compound  space group  case  theory  remark  result  expt.
indium gallium phosphide InGaP<sub>2</sub>  Pmn2<sub>1</sub>, orthorhombic  (100) facet, 6.0 Å thick  CHGNet 0.3.0 (machine-learned potential)  -  surface formation energy 0.3 J m-2  -
PtIn<sub>2</sub> intermetallic  Fm-3m, cubic  (111) facet, 11.2 Å thick  revPBE  -  workfunction 3.8 eV  -
Ba<sub>3</sub>BPO<sub>3</sub>  P6<sub>3</sub>/mmc, hexagonal  -  DFT-PBE  -  calculated largest spacing between adjacent energy levels near the Fermi level 1.510 eV; calculated energy gap between occupied and unoccupied states 1.510 eV  -
PdPtSe<sub>2</sub>S<sub>2</sub>  -  two-dimensional (2D) nanosheet  DFT-PBEsol  -  cell length a 5.518 angstrom; unit-cell edge length b 5.624 angstrom; mean NN distance 2.282 angstrom; thickness between the outermost atoms 1.653 angstrom; average distance from Se to its 3 nearest neighbors 2.404 angstrom  -
ScAlN2  C2/m  (100) surface, 13.1 Å film  DFT-PBE  -  surface formation energy 1.0 J m-2  -
copper aluminum indium oxide Cu<sub>3</sub>AlIn<sub>2</sub>O<sub>6</sub>  C2/m, monoclinic  -  DFT-PBEsol  -  Hill shear modulus 49.79 GPa; Hill-averaged Young's modulus 134.4 GPa; Γ-point frequency of the computational cell's topmost phonon branch 690.3 cm-1; CuInO<sub>2</sub>–CuAlO<sub>2</sub> mixing energy (R-3m endmembers as reference) 28.01 meV per atom  -
K3AgSe2O8  P-3m1  -  DFT-PBE  -  Γ-point frequency of the computational cell's topmost phonon branch 865.8 cm-1  -
SrAg<sub>2</sub> intermetallic  Imma, orthorhombic  (110) facet, 8.2 Å thick  DFT-PBE  -  workfunction 3.2 eV  -
scandium yttrium nitride ScYN<sub>2</sub>  -  thin (11-20)-oriented layer, ca. 8 Å thick  DFT-r2SCAN  -  valence band maximum below the vacuum level 3.1 eV  -
HfTi2VO8  Pm  Fe substituting for Ti (site 2 of 2), 1 in 4  DFT-PBEsol  -  cell length a 5.922 angstrom; unit-cell edge length b 3.719 angstrom; lattice parameter c 9.251 angstrom; ⟨d<sub>NN</sub>⟩ (dopant site, 5-fold coordination) 1.967 angstrom; volume change per atom -0.916 %  -
LaNiZn intermetallic  P-62m, hexagonal  (10-10) facet, 12.6 Å thick  DFT-PBE  -  mean NN distance 2.709 angstrom; distance between the top and bottom atomic planes of the slab 11.20 angstrom; shortest interatomic distance d<sub>min</sub> 2.547 angstrom  -
Cs2SnI6  Fm-3m  Te substituting for I, 1 in 24  r2SCAN+rVV10  doubtful: the moment doesn't fit the electron count, so bands are partly filled on this k-mesh  net μ<sub>spin</sub> per cell 1.25 Bohr magnetons; highest spin magnetic moment among all atomic sites 0.529 Bohr magnetons  -
A15 Nb<sub>3</sub>Al  -  Zn<sub>Al</sub> center, x_Zn = 12.5%  DFT-PBEsol  -  cell length a 5.135 angstrom; ⟨d<sub>NN</sub>⟩ (dopant site, 12-fold coordination) 2.876 angstrom; volume change per atom -0.221 %  -
Si<sub>2</sub>CGe  R3m, rhombohedral  neutral V<sub>Ge</sub> center (site 2 of 2), 32-atom supercell, elemental reference states  SCAN  doubtful: it includes the strain energy of another functional's geometry  formation energy E<sub>f</sub> -0.3 eV  -
Y2GeSiO7  Cm  neutral Y vacancy, 33-atom cell, from the pure elements  DFT-PBE  doubtful: it includes the strain energy of another functional's geometry  formation energy E<sub>f</sub> 14.5 eV  -
chalcopyrite MgSiP<sub>2</sub>  I-42d, tetragonal  In<sub>Si</sub> center, x_In = 25%  DFT-r2SCAN  doubtful: the moment doesn't fit the electron count, so bands are partly filled on this k-mesh  calculated largest spacing between adjacent energy levels near the Fermi level 1.588 eV; calculated energy gap between occupied and unoccupied states 0.000 eV  undoped MgSiP2 (chalcopyrite, I-42d): band gap = 2.34 eV (UV-vis-NIR transmittance)